Calculated properties

Within PBE, Heusler TiCo$_{2}$Sn (space group No. 225) (remark: doubtful) is found to have a formation energy of -0.38 eV per atom. When it is measured, the formation enthalpy is -154 kJ/mol (powder, 298 K, high-temperature direct synthesis calorimetry).

Within PBE0, SnHfO4 (space group Cmmm) is found to have a computed E$_{g}$^dir of 4.784 eV.

Within PBE, the Y-Rh-Co-Sn compound Y$_{2}$Rh$_{2}$CoSn$_{5}$ (space group No. 36) is found to have a unit cell dimension a of 4.386 angstrom, a lattice parameter b of 26.51 angstrom and a c lattice constant of 7.205 angstrom.

K$_{3}$TaNb$_{2}$O$_{9}$ (potassium tantalum niobium oxide) (space group No. 8) (-2% biaxial strain in the (100) plane) was studied in PBE, where its average electron effective mass equals 0.44 m_0.

the Li-Cd compound LiCd (space group No. 221) was studied in revPBE, where its DOS within ~0.2 eV of E$_{F}$ equals 0.336 states/eV per atom and its ⟨v$_{F}$⟩ equals 10.96 10⁵ m/s.

Within PBEsol, LaYAl2O6 (space group I-42m) (-4.5% uniaxial strain along [001]) is found to have an energy relative to the unstrained structure of 22.73 meV/atom and a uniaxial stress σ (positive in tension) of -15.98 GPa.

Within r²SCAN, ordered Sc$_{0.5}$Al$_{0.5}$N (space group No. 12) is found to have an average electronic part of the relative permittivity of 7.088.

Within PBEsol, NaAsSeTe (space group No. 156) is found to have a crystallographic density D$_{x}$ of 3.828 g/cm³, a nearest-neighbor distance averaged over all atoms of 2.651 angstrom, a unit cell dimension a of 4.614 angstrom, a c lattice constant of 7.164 angstrom and an average As-site bond length (4 nearest neighbors) of 2.657 angstrom.

Within SevenNet-0 (machine-learned potential), Fe5Co4Pd (space group P4/mmm) (remark: doubtful: it relaxed to a cell whose proportions differ from the given one's by over 8%) is found to have a G$_{VRH}$ of 40.18 GPa, an E$_{Hill}$ of 106.8 GPa, a C$_{11}$ of 142.2 GPa, a C$_{12}$ of 57.52 GPa, a C$_{13}$ of 110.3 GPa and a C$_{33}$ of 162.0 GPa.

Y$_{4}$AlN$_{5}$ (yttrium aluminum nitride) (space group No. 139) (on the lattice of Sc4AlN5) was studied in SevenNet-0 (machine-learned potential) (remark: without LO-TO splitting), where its maximum zone-center phonon frequency (no LO-TO splitting) equals 952 cm^-1.

Within LDA, ordered Al$_{0.25}$In$_{0.75}$N (space group No. 8) (-2.25% biaxial strain in the (010) plane) is found to have an average electron effective mass of 0.10 m_0.

Within PBEsol, GeTe (space group Fm-3m) (on the lattice of MnTe) (remark: doubtful) is found to have a DOS within ~0.2 eV of E$_{F}$ of 0.170 states/eV per atom.